First-principles data

When a (0001)-oriented CrSn2 surface (P6_422) (9.9 Å thick) is calculated with DFT-PBEsol, the electronic density of states near the Fermi level (within about 0.2 eV) is 0.802 states/eV per atom, the spin polarization P close to the Fermi level is 1.25 % and the maximum local spin moment is 3.367 μ_B.
We ran rev-vdW-DF2 on a (110)-oriented WGeSi surface (I4mm) (6.9 Å thick) and found that its workfunction is 4.64 eV.
We ran HSE06@PBE on a neutral Mg-on-Zn antisite in MgZn2O3 (Immm) (30-atom cell) and found that its calculated largest Eg near the Fermi energy is 3.749 eV and its calculated HOMO-LUMO gap is 3.749 eV. As measured, MgZn2O3 (alloy, P63mc) has a band gap of 3.99 eV (film, optical transmission).
We ran DFT-HSE06 on a 2D form of SbVTe4 and found that its net magnetization is 0.23 μ_B/atom.
When GaAl3PAs3 (Amm2) is calculated with PET-MAD-S 1.6 (machine-learned potential), the maximum zone-centre vibrational frequency of the computational cell is 394.4 1/cm.
When a V_P (q = 0) center (next to 2 Al and 2 Ga) in AlGa2P3 (I-4m2) (30-atom supercell) is calculated with DFT-PBEsol, the average displacement of first-nearest-neighbor atoms away from the defect site is -0.233 Å and the maximum displacement of a host atom from its unrelaxed position is 0.355 Å.
When a V_Ge (q = 0) center in a sheet of GeSb2Se2Te2 (28-atom supercell) is calculated with r2SCAN+rVV10 (remark: doubtful), the EA is 5.13 eV.
We ran DFT-PBE on a (100) film of MgZn (about 8 Å thick ({11-20} on the underlying hexagonal axes)) and found that its workfunction is 3.49 eV.
When a (11-20)-oriented zinc germanium nitride surface (R3m) (4.8 Å thick) is calculated with DFT (LDA) (remark: doubtful: it includes the strain energy of another functional's geometry), the surface energy is 1.77 J m-2.
When Bi2Sb2SeS3Te2 (Pm) is calculated with PBE+D3(BJ), the average distance between Se and its 3 nearest neighbours is 2.831 Å and the average distance between S and its 3 nearest neighbours is 2.725 Å.
We ran DFT-PBE on a (10-10)-oriented iron palladium surface (R-3m) (4.7 Å thick) and found that its surface energy is 1.58 J m-2.
We ran HSE06@PBE on a (001)-oriented GaAlS3 surface (C2/m) (6.9 Å thick) and found that its EA is 4.48 eV.
When a V_Al (q = 0) center (next to 3 N and 1 P) in Al3NP2 (P3m1) (relative to the pure elements, supercell of 24 atoms) is calculated with PET-OMat-S (machine-learned potential), the defect formation enthalpy ΔHf is 4.46 eV.
When YMn6SnSi3Ge2 (P-6m2) is calculated with DFT-PBEsol (remark: doubtful: it includes the strain energy of another functional's geometry), the E_form is -0.35 eV per atom.
We ran LDA+U on a C_i (q = 0) center in rutile-type vanadium(II) fluoride (24-atom supercell) (remark: doubtful) and found that its net magnetic moment of the simulation cell (spin only) is 20 μ_B and its maximum local spin moment is 2.770 μ_B.
We ran DFT-PBEsol on a Pt_Pd center in LiPd2Sn (Fm-3m) (site fraction 1/16) and found that its electronic density of states near the Fermi level (within about 0.4 eV) is 0.412 states/eV per atom.